Experiment gives HfB2 (P6/mmm) a work function of 3.6 eV (298 K). Within r²SCAN+SOC, the (10-11) surface of AlB2-type HfB2 in P6/mmm (14.9 Å film) is found to have an E_vac − E_F of 4.30 eV.

Within r2SCAN, a (110) slab of ErZn (ca. 7 Å thick, outermost erbium exchanged for lanthanum) is found to have a net spin moment of 0.53 μB per atom.

Substitutional Cl on the O site (3-fold site) in ordered Mg1.5Zn0.5SiO4 in R-3m, no. 166 (1 out of 16) was studied in r2SCAN, where its a-axis lattice constant equals 5.926 Å, its lattice constant c equals 14.00 Å, its d_avg (doped site to nearest atom) equals 2.155 Å and its ΔV/V (per-atom volumes) equals 8.031 %.

Substitutional Li on the Pd site in B2 MnPd (1 out of 16) was studied in r2SCAN, where its density of states within about 0.4 eV of the Fermi energy equals 0.483 states/eV per atom, its total spin magnetic moment of the cell equals 0.000 μB and its maximum atom-resolved spin moment equals 4.295 μB.

Within r²SCAN+SOC, a neutral Ag monovacancy (next to 8 Ag and 4 Au) in AuAg3 in C2/m, no. 12 (simulation box of 36 atoms) is found to have a density of states within about 0.4 eV of the Fermi energy of 0.262 states/eV per atom.

Mg2Al2Se3Te2 in P-3m1, no. 164 was studied in GAM, where its direction-averaged hole mass m_h (harmonic mean) equals 0.656 mₑ.

The (0001) surface plane of Co2Ga2Sn in P-3m1, no. 164 (14.6 Å thick film) was studied in PBEsol, where its E_vac − E_F equals 4.72 eV.

A neutral Sb interstitial in Ga2Al3Sb5 in I-4m2 (30-atom cell, from the pure elements) was studied in r2SCAN, where its formation enthalpy equals 3.89 eV.

The (10-10) surface plane of InNiF6 in R-3, no. 148 (4.4 Å thick film) was studied in HSE06 (remark: doubtful: this k-mesh is coarse for a metal), where its ionisation energy equals 11.06 eV.

Within r2SCAN, TiSnPtSe6 in P312, no. 149 (remark: doubtful) is found to have a conduction-band effective mass of 1.13 mₑ.

The (010) surface plane of TiVO4 in Imm2, no. 44 (3.8 Å thick film) was studied in CHGNet 0.3.0 (machine-learned potential), where its surface energy per unit area equals 0.36 J m-2.

When TiPt3 (Pm-3m) is measured, the work function is 5.02 eV (single crystal, (111) face, ultraviolet photoelectron spectroscopy). The (311) surface plane of L12 TiPt3 in Pm-3m, no. 221 (4.7 Å thick film) was studied in r²SCAN+SOC, where its E_vac − E_F equals 4.88 eV.